Within GGA-PBEsol, CaSn2S3 [P-3m1] is found to have a volume of 23.7 Å³/atom.

RbGaS2 [Ama2, no. 40] was studied in r²SCAN, where its mean electron mass equals 0.36 m_e.

As measured, CoB (Pnma) has a volume of 7.86 Å³/atom (diffraction). cobalt monoboride [Pnma, no. 62] was studied in r²SCAN, where its volume equals 7.6 Å³/atom.

CrFeCoRu [Pmm2, no. 25] (superlattice, 2/2 stacking) was studied in GGA-PBEsol (remark: doubtful), where its density of states within about 0.4 eV of the Fermi level equals 1.191 states/eV per atom, its spin polarisation near the Fermi level equals 9.26 % and its largest spin moment on one atom equals 1.747 μB.

Within GGA-PBEsol, Ti2AgAu [Pmm2, no. 25] (superlattice, 3/3 stacking) is found to have a density of states within about 0.4 eV of the Fermi level of 1.149 states/eV per atom, a spin polarisation near the Fermi level of 3.74 % and a largest spin moment on one atom of 0.444 μB.

Within MGGAC, Mg2Pd3Au3 [Pmm2, no. 25] (superlattice, 1/1 stacking) is found to have a density of states within about 0.4 eV of the Fermi level of 0.318 states/eV per atom.

Within r²SCAN, YLuNi4Sb2 [P-3m1, no. 164] (superlattice, 2/2 stacking) is found to have an energy of formation of -0.62 eV/atom.

Within GGA-PBEsol, Zn2Cd2SeTe3 [R3m] (2 + 2 superlattice) is found to have an elastic constant C33 of 85.57 GPa, an elastic constant C44 of 14.75 GPa, a highest zone-centre vibration of the computed cell of 216.5 cm⁻¹, a median energy of the optical transitions of 4.216 eV, a Poisson's ratio (Hill average) of 0.333 and a longitudinal speed of sound in a polycrystal of 3.540 km/s.

cobalt digermanide [I4/mcm, no. 140] was studied in MS2, where its density of states within about 0.4 eV of the Fermi level equals 0.427 states/eV per atom.

Within r²SCAN, TiNbAl2 [P4/mmm, no. 123] (superlattice, 2/2 stacking) is found to have a calculated band gap of 0.00 eV.

Within TPSS, AlB2-type MgB2 [P6/mmm] is found to have a density of states within about 0.4 eV of the Fermi level of 0.226 states/eV per atom.

Within optPBE-vdW, BaCaAg [Cmcm, no. 63] is found to have a density of states within about 0.4 eV of the Fermi level of 0.987 states/eV per atom.